Cr2B3 (space group Cmcm), +1% uniaxial strain along [010]
functional: BEEF-vdW
cell volume per atom: 7.9 Å³/atom
lab value: unstrained Cr2B3 (Cmcm): volume = 8.10 Å³/atom (diffraction)

Mg2Cd3S3Se2 (space group Imm2), -1% uniaxial strain along [001]
functional: HSE06
cell volume per atom: 25.6 Å³/atom

Pt3BiSb2 (space group Cmcm)
functional: SOGGA11
cell volume per atom: 21.4 Å³/atom

Gd2CN2O2 (space group P-3m1)
functional: PET-OMat-S (machine-learned potential)
cell volume per atom: 14.8 Å³/atom

CsAuS (space group Cmcm)
functional: r2SCAN
cell volume per atom: 34.0 Å³/atom

MoRu4Al3 (space group Cmmm), Cmmm order with 33% unlike pairs
functional: r2SCAN
cell volume per atom: 13.7 Å³/atom

Pt10CuNi (space group P2/m)
functional: HSE06
cell volume per atom: 14.9 Å³/atom

LiGaO2 (space group R-3m)
functional: r2SCAN
cell volume per atom: 10.8 Å³/atom
lab value: LiGaO2 (Pna21): volume = 10.75 Å³/atom (diffraction)

Ni8PdAuSn2 (space group P-1), at 7.5 GPa
functional: r2SCAN
cell volume per atom: 12.4 Å³/atom

Ti3Te (space group Pm-3n), -1% uniaxial strain along [001]
functional: r2SCAN
cell volume per atom: 17.3 Å³/atom

Cu3AgZn (space group C2/c)
functional: HSE06
cell volume per atom: 13.6 Å³/atom

V5Pd (space group C2/m), -2.25% biaxial strain in the (001) plane
functional: MEAM (force field)
remark: doubtful: it relaxed to a cell whose proportions differ from the given one's by over 8%
cell volume per atom: 13.8 Å³/atom

Au3InBi (space group P3m1), +3% biaxial strain in the (0001) plane
functional: PET-OMat-S (machine-learned potential)
cell volume per atom: 24.3 Å³/atom

Pb2ScBiO6 (space group R-3), -0.75% uniaxial strain along [0001]
functional: HSE06
cell volume per atom: 14.0 Å³/atom

NpSe2 (space group P4/nmm)
functional: MACE-MPA-0 (machine-learned potential)
cell volume per atom: 23.2 Å³/atom

Ni2In-type SrF2 (space group P63/mmc), at 12 GPa
functional: PBEsol
cell volume per atom: 12.2 Å³/atom
lab value: SrF2 (Fm-3m) at ambient pressure: volume = 16.26 Å³/atom (diffraction)

WCo4Al (space group F-43m)
functional: HSE06
remark: doubtful
cell volume per atom: 13.0 Å³/atom

Sc3S (space group Cmcm), -1.5% uniaxial strain along [010]
functional: MACE-MPA-0 (machine-learned potential)
cell volume per atom: 20.1 Å³/atom

BaSr4Y4 (space group I4/mmm)
functional: PBEsol
cell volume per atom: 39.6 Å³/atom

VNbO5 (space group P4/nmm)
functional: r2SCAN+D3(BJ)
cell volume per atom: 13.1 Å³/atom

MgPd6In (space group P4/mmm)
functional: PET-OMAD-S (machine-learned potential)
cell volume per atom: 15.3 Å³/atom

Ca2NiN2 (space group C2/m)
functional: PET-OMat-S (machine-learned potential)
cell volume per atom: 15.4 Å³/atom
lab value: Ca2NiN2 (I4/mmm): volume = 15.56 Å³/atom (297 K, diffraction)

InFeIr2 (space group P4/mmm), P4/mmm order with 67% unlike pairs
functional: PBEsol
cell volume per atom: 14.9 Å³/atom

Ti2IrSi2 (space group P4/mbm)
functional: optB88-vdW
cell volume per atom: 14.8 Å³/atom